DFT results

[DFT-r2SCAN] In2GaP3 (P3m1, trigonal): Hill-averaged shear modulus GH = 39.03 GPa, isotropic Young's modulus in the Voigt–Reuss–Hill (VRH) scheme = 99.31 GPa, elastic stiffness coefficient c11 = 129.8 GPa, elastic stiffness coefficient c12 = 45.22 GPa, elastic stiffness coefficient c13 = 39.18 GPa
[r2SCAN+D3(BJ)] W2Mo2S5Se3 (P3m1, trigonal), under biaxial strain of +1.2% in the (0001) plane: lowest q = 0 optical phonon frequency ν_opt (minus sign if imaginary) = 17.71 1/cm
[DFT-PBEsol] Y3Hf3CoHg2 (Amm2): mean atomic volume = 22.7 Å³ per atom
[EAM (force field)] L12 Ni3Fe (Pm-3m, cubic), at 5 gigapascals: mean atomic volume = 10.2 Å³ per atom [measured: Ni3Fe (Pm-3m) at ambient pressure: volume = 11.14 Å³/atom (diffraction)]
[DFT-PBEsol] gamma-titanium aluminide, under biaxial strain of -2.4% in the (100) plane: mean atomic volume = 15.3 Å³ per atom
[DFT-r2SCAN] Ga2PAs (P3m1, trigonal), +4.5% shear deformation between [11-20] and [1-100] (remark: doubtful): electron effective mass m* = 0.17 m0
[PET-OMat-S+D3(BJ) (machine-learned potential)] Mg2H2O3, sheet (remark: without LO-TO splitting): ω_max(Γ) = 3855 1/cm
[PET-OMat-S (machine-learned potential)] PtAgCu2 (Pmm2, orthorhombic): formation energy = 0.00 eV atom⁻¹
[MS2] ZrTaC2 (Fd-3m): theoretical VBM–CBM gap = 0.00 eV
[SevenNet-l3i5 (machine-learned potential)] delta-dinickel silicide: mean atomic volume = 11.0 Å³ per atom [measured: volume = 10.92 Å³/atom (diffraction)]
[HSEsol] rhodochrosite (MnCO3) (R-3c): magnetic moment = 0.00 μ_B/atom
[SevenNet-l3i5 (machine-learned potential)] cadmium(II) sulfide (P63mc, hexagonal), using the CdSe cell parameters: Hill-averaged shear modulus GH = 17.90 GPa, isotropic Young's modulus in the Voigt–Reuss–Hill (VRH) scheme = 44.25 GPa, elastic stiffness coefficient c11 = 52.57 GPa, elastic stiffness coefficient c12 = 17.58 GPa, elastic stiffness coefficient c13 = 13.24 GPa, elastic stiffness coefficient c33 = 58.05 GPa [measured: unstrained CdS (P63mc): Young's modulus = 42 GPa; unstrained CdS (greenockite, P63mc): C11 = 86.5 GPa (single crystal, 298 K); unstrained CdS (hexagonal, P63mc): shear modulus = 15 GPa (polycrystal, 293 K), C33 = 93.79 GPa (single crystal); unstrained CdS (wurtzite, P63mc): C12 = 58.1 GPa (300 K), C13 = 46.15 GPa]
[DFT (LDA)] ZrGe2SiO8 (Cmm2): density = 5.659 g cm⁻³, average nearest-neighbor distance = 1.837 angstrom, unit-cell parameter a = 6.201 angstrom, lattice parameter b = 6.358 angstrom, lattice constant c = 5.844 angstrom, average Zr-site bond length (6 nearest neighbors) = 2.037 angstrom
[DFT-PBEsol] B2 AlRu (Pm-3m, cubic): DOS near EF (about ±0.2 eV) = 0.778 states/eV per atom, ⟨vF⟩ = 5.671 10⁵ m/s, Hill-averaged shear modulus GH = 115.7 GPa, isotropic Young's modulus in the Voigt–Reuss–Hill (VRH) scheme = 295.5 GPa, elastic stiffness coefficient c11 = 340.9 GPa, elastic stiffness coefficient c12 = 161.6 GPa [measured: shear modulus = 106 GPa (polycrystal, experimental column of Table 8), Young's modulus = 267 GPa]
[DFT (LDA)] Hf2ZrTi2N5 (I4/mmm, tetragonal), under biaxial strain of -1.5% in the (001) plane: DOS near EF (about ±0.2 eV) = 0.365 states/eV per atom
[DFT-PBE] Si2GeSn (P-4m2, tetragonal): theoretical minimum vertical band gap = 0.249 eV
[DFT-PBE] Co4Ga13P4 (F-43m, cubic): mean atomic volume = 16.1 Å³ per atom
[PBE+D3(BJ)] Cd2SbCl (R3m, rhombohedral): formation energy = -0.30 eV atom⁻¹
[PBE+D3(BJ)] Ag3CuIn8 (C222, orthorhombic) (remark: doubtful: it includes the strain energy of another functional's geometry): formation energy = 0.00 eV atom⁻¹
[WC] cadmium(II) fluoride (P3121, trigonal): theoretical VBM–CBM gap = 2.14 eV [measured: CdF2 (Fm-3m): band gap = 7.8 eV (an indirect gap, at an unstated temperature)]
[DFT-PBEsol] MnFe (P4/mmm), -4.5% biaxial strain in the (100) plane (remark: doubtful): lattice constant c = 3.275 angstrom, density = 9.693 g cm⁻³, average nearest-neighbor distance = 2.316 angstrom, minimum first-shell distance around Mn = 2.316 angstrom, d_max from Mn to its first coordination shell = 2.503 angstrom, strain perpendicular to the (100) plane = 3.223 %
[DFT (LDA)] In2PI (P3m1), at 4.5 GPa: mean atomic volume = 24.5 Å³ per atom
[DFT-HSE06] MoCrS6 (Pm, monoclinic): theoretical minimum vertical band gap = 0.953 eV
[PBE+D3(BJ)] Zr2Sn3Se10 (C2/m, monoclinic), (100) plane strained biaxially by +3%, remaining dimensions unchanged: average nearest-neighbor distance = 2.732 angstrom, minimum first-shell distance around Se = 2.704 angstrom, d_max from Se to its first coordination shell = 2.814 angstrom